Calculated properties

compound, symmetry, system, method, remark, volume per atom [Å3/atom], observed
TaGe2Sb, No. 160, -, PBE, -, 21.6, -
ordered CaZr0.5Ti0.5O3, No. 123, -, r2SCAN, -, 12.7, -
CoAs2P2, No. 14, -, PBE, -, 16.3, -
Mn2Co5Pt3, No. 156, -, PBEsol, doubtful, 12.0, -
HfWN2, P-6m2, -, PBEsol, -, 10.7, -
FeCo3, No. 65, -, EAM (force field), -, 11.2, -
M'-yttrium tantalate, -, +2% biaxial strain in the (010) plane, PBE, -, 12.8, unstrained YTaO4 (P2/c): volume 12.22 Å³/atom (diffraction)
NaBaZrBiO6, F-43m, +2.4% biaxial strain in the (001) plane, PBE, -, 15.3, -
CdPbSSe, R3m, -, PET-OMAD-S (machine-learned potential), -, 23.8, -
SrHfRu2Ge2, Pmn21, -1% uniaxial strain along [010], PBE, -, 19.4, -
Sr4In2PN, No. 38, -, PBE, -, 30.5, -
In2MgHfSe4, No. 164, -, PBEsol, -, 26.4, -
Sb2WO6, No. 41, +2% biaxial strain in the (010) plane, PBEsol, -, 13.6, "unstrained Sb2WO6 (P-1): volume 14.04 Å³/atom (295 K, diffraction)"
ZrGeSi4N8, No. 160, -, SevenNet-l3i5+D3(BJ) (machine-learned potential), -, 9.5, -
Rb2Mn6O13, No. 12, -, PBE+U, -, 12.8, -
BaPbZr2O6, No. 25, +3% biaxial strain in the (100) plane, PBEsol, -, 15.1, -